Fe5Y3O12 garnet was studied in PBE0, where its bulk elastic modulus equals 165 GPa. Experimentally, it has a bulk modulus of 161.5 GPa (garnet, single crystal, 296 K, from single-crystal stiffnesses).

Within HSEsol, orthorhombic α-CuSCN is found to have a computed minimum direct band gap of 3.66 eV. In experiments on CuSCN (rhombohedral beta-CuSCN, R3m), the smallest direct gap is 3.84 eV (film, UV-vis absorption).

CsCl-type RuTi was studied in vdW-DF3-opt2, where its atomic volume equals 14 Å3/atom. When it is measured, the volume is 14.47 Å³/atom (diffraction).

rock-salt CaS in Fm-3m was studied in PBE+D3, where its unit-cell parameter a equals 5.634 Å. Measurements on it find a = 5.689 Å (powder, X-ray diffraction).

Within PBEsol, tetragonal BiOBr is found to have an E_form of -1.2 eV/atom. In experiments on it, the formation enthalpy is -297 kJ/mol.

Within r2SCAN, Bi2Ge3O9 in P6_3/m is found to have an E_form of -1.7 eV/atom.

permingeatite (Cu3SbSe4) was studied in r2SCANh, where its atomic volume equals 23 Å3/atom. Experimentally, Cu3SbSe4 (I-42m) has a volume of 22.59 Å³/atom (diffraction).

CdI2-type TiCl2 was studied in rVV10, where its Ti spin moment equals 1.21 μ_B.